Computed values

Q: What does CHGNet 0.3.0 (machine-learned potential) give for Ag7 Ir1 in No. 225 (at a pressure of 3 GPa)?
A: The atomic volume is 17.0 A^3/atom.

Q: What does DFT-r2SCAN give for Mg1 Pb2 S4 Sn1 in No. 25?
A: The cell parameter a is 3.991 angstrom, the unit cell dimension b is 5.822 angstrom, the cell parameter along the c axis is 8.245 angstrom, the density is 5.943 g/cm^3 and the average nearest-neighbor distance is 2.777 angstrom.

Task: estimate the HSE06+D3 result for Al1 F1 S1 in No. 38.
Answer: atomic volume 20.0 A^3/atom

Q: What does HSE06+D3(BJ) give for Te2 V5 in No. 139?
A: The bulk elastic modulus is 118 GPa.

Q: What does OFR2 give for In1 O3 Sb1 in No. 8?
A: The calculated E_gap is 2.88 eV.

Q: What does HISS give for Ca2 Ga1 Pd6 in No. 12 (+2% uniaxial deformation along [100])?
A: The near-Fermi-level density of states (DOS, window half-width ≈ 0.2 eV) is 0.227 states/eV per atom, the E_strained − E_unstrained is 1.761 meV atom⁻¹ and the applied uniaxial stress (σ > 0 for tension) is 1.575 GPa.

Task: estimate the HSE12 result for At1 I7 Sn4 in No. 8 (same cell size and shape as Pb4AtI7).
Answer: calculated direct band gap 2.522 eV and directionally averaged hole effective mass (harmonic mean) 1.194 m₀

Task: estimate the SOGGA result for Sn3Br2I4 in P-3m1 (at 6 GPa).
Answer: calculated E_gap 0.99 eV

Q: What does DFT-r2SCAN give for cubic AgTaO3?
A: The me* is 0.36 m₀.

Q: What does PBEsol+DMFT give for Co1 Mg1 Mn1 Pt1 in No. 216 (same cell size and shape as MgMnRhPt)?
A: The calculated E_gap is 0.00 eV.

Q: What does DFT-PBEsol give for Al1 Cl4 Hg2 In1 in No. 8?
A: The cell parameter a is 6.042 angstrom, the unit cell dimension b is 12.84 angstrom, the cell parameter along the c axis is 6.261 angstrom, the density is 4.731 g/cm^3, the average nearest-neighbor distance is 2.495 angstrom and the lattice parameter β (conventional cell) is 98.24 °.

Q: What does vdW-DF-cx give for Mn2 Mo3 Ni3 Pt2 in No. 123?
A: The near-Fermi-level density of states (DOS, window half-width ≈ 0.2 eV) is 0.900 states/eV per atom, the spin polarization near the Fermi level is -6.62 % and the maximum local spin moment is 3.193 μ_B.

Q: What does DFT (LDA) give for S1 Se2 in No. 1 (biaxial ε∥ = -2.4%, (001) plane)?
A: The directionally averaged hole effective mass (harmonic mean) is 1.045 m₀.

Q: What does DFT-r2SCAN give for ZrRuCoGa in F-43m (remark: without LO-TO splitting)?
A: The ω_max(Γ) is 232 cm^-1.

Q: What does DFT (LDA) give for Ba1 O6 Sb1 V1 in No. 149?
A: The directionally averaged hole effective mass (harmonic mean) is 1.944 m₀.

Q: What does PET-OMat-S (machine-learned potential) give for Fe5 Ni3 Pt1 Zn1 in No. 99 (remark: without LO-TO splitting)?
A: The ω_max(Γ) is 270 cm^-1.

Task: estimate the PET-MAD-S 1.6 (machine-learned potential) result for Pd1 Si1 in No. 221 (at a pressure of 3 GPa).
Answer: arithmetic mean of the Voigt and Reuss shear moduli 31.48 GPa, Hill Young's modulus EH 89.13 GPa, enthalpy relative to the Pnma phase 287.9 meV atom⁻¹, Poisson's ratio νH in the Hill approximation 0.415, longitudinal sound velocity vl (polycrystalline) 5.157 km/s and transverse elastic wave velocity in the polycrystal 1.961 km/s

Q: What does DFT-PBEsol give for Al6 As6 Ga1 In3 Sb4 in No. 5 (uniaxial ε_[100] = +2%, ε⊥ = 0)?
A: The me* is 0.05 m₀.

Q: What does DFT (LDA) give for Mg2 S1 Se2 Te1 Zn2 in No. 38 (remark: doubtful: it includes the strain energy of another functional's geometry)?
A: The E_f is -0.86 eV/atom.

Task: estimate the PET-OMat-S (machine-learned potential) result for La3Co2Zn2 in C2/m.
Answer: bulk elastic modulus 49 GPa

Q: What does DFT-PBEsol give for fcc Ta?
A: The atomic volume is 18.2 A^3/atom.
Experiment gives Ta (P-421m) a volume of 18.41 Å³/atom (diffraction).

Task: estimate the DFT-r2SCAN result for ordered Hf0.25Zr0.75O2 in No. 1 (biaxial ε∥ = +0.75%, (001) plane).
Answer: cell parameter a 5.098 angstrom, unit cell dimension b 5.122 angstrom, cell parameter along the c axis 5.244 angstrom, density 7.036 g/cm^3, average nearest-neighbor distance 2.074 angstrom and shortest O–neighbor distance in the first coordination shell 2.035 angstrom

Q: What does r²SCAN+D3(BJ) give for Hf2 S5 Se1 Zr1 in No. 156?
A: The E_onset (α = 10 μm⁻¹) is 2.045 eV, the R at 589 nm is 37.15 %, the refractive index at a wavelength of 589 nm is 4.020, the k (589 nm) is 0.619, the refractive index at a wavelength of 193 nm is 2.388 and the k (193 nm) is 1.835.

Q: What does PET-OMat-S (machine-learned potential) give for Mo1 Si1 V1 in No. 62?
A: The arithmetic mean of the Voigt and Reuss shear moduli is 88.36 GPa, the Hill Young's modulus EH is 230.5 GPa, the Poisson's ratio νH in the Hill approximation is 0.304, the longitudinal sound velocity vl (polycrystalline) is 6.827 km/s, the transverse elastic wave velocity in the polycrystal is 3.619 km/s and the Debye temperature from elastic constants is 495.5 K.

Q: What does r²SCAN+rVV10 give for Se6 Sn1 Te4 Ti4 in No. 156 (same cell size and shape as Hf4SnSe6Te4)?
A: The near-Fermi-level density of states (DOS, window half-width ≈ 0.4 eV) is 0.497 states/eV per atom.

Task: estimate the r²SCAN+D3(BJ) result for Bi1 Cl1 S1 in No. 156.
Answer: atomic volume 28.0 A^3/atom
In experiments on Bi1 Cl1 S1 (Pnma), the volume is 25.33 Å³/atom (diffraction).

Q: What does DFT-r2SCAN give for Ag10Te4SeS in C2 (at 1.5 GPa)?
A: The cell parameter a is 4.565 angstrom, the unit cell dimension b is 13.49 angstrom, the cell parameter along the c axis is 12.86 angstrom, the density is 7.135 g/cm^3, the average nearest-neighbor distance is 2.615 angstrom and the shortest Te–neighbor distance in the first coordination shell is 2.715 angstrom.

Task: estimate the DFT-HSE06 result for Cu2InMnSe4 in I-42m.
Answer: calculated E_gap 0.00 eV

Q: What does DFT-r2SCAN give for Mn1 W1 Zr10 in No. 2?
A: The calculated E_gap is 0.00 eV.

Q: What does DFT-PBEsol give for TiFeCoGe in F-43m?
A: The E_f is -0.54 eV/atom.

Q: What does DFT-r2SCAN give for Ce2 Cl5 N2 in No. 65?
A: The maximum distance from Ce to its first-shell neighbors is 2.034 angstrom.

Q: What does PET-OMat-S (machine-learned potential) give for Ta6PdGa in Pm-3?
A: The lowest q = 0 optical phonon frequency ν_opt (minus sign if imaginary) is 71.19 cm^-1.